{"compound": "hexagonal Tc3Fe", "space_group": "P6_3/mmc", "method": "r2SCAN", "largest local moment [μ_B]": 2.54, "volume magnetization μ_0M [T]": 0.38, "abs((N_↑ − N_↓)/(N_↑ + N_↓)) at E_F [%]": 49, "lowest energy among non-FM spin configurations, referenced to FM [meV per magnetic atom]": 52}
{"compound": "PbBiCuFe2Se6", "space_group": "Cm", "method": "r2SCAN linear response, Monte Carlo", "AFM transition temperature T_N from linear-response J_ij [K]": 607}
{"compound": "BiI3", "space_group": "R-3", "method": "PBE", "volume per atom [Å³ per atom]": 51.9, "measured": "BiI3 (P-3): volume = 41.94 Å³/atom (diffraction)"}
{"compound": "YBO3", "space_group": "R32", "method": "r2SCAN", "ΔH_f [eV per atom]": -3.32}
{"compound": "orthorhombic LiCaAs", "space_group": "Pnma", "method": "r2SCAN", "net spin moment [μB/atom]": 0.00}
{"compound": "full-Heusler MnFe2P", "method": "PBE", "calculated energy gap [eV]": 0.00}
{"compound": "rhombohedral Rb3CuC4", "space_group": "R-3m", "method": "DD-r2SCANH with spin-orbit coupling", "E_g^dir − E_g (DD-r2SCANH) [eV]": 0.07}
{"compound": "tetragonal Li2FeSiO4", "space_group": "P-42m", "method": "r2SCAN+U", "ΔH_f [eV per atom]": -2.46}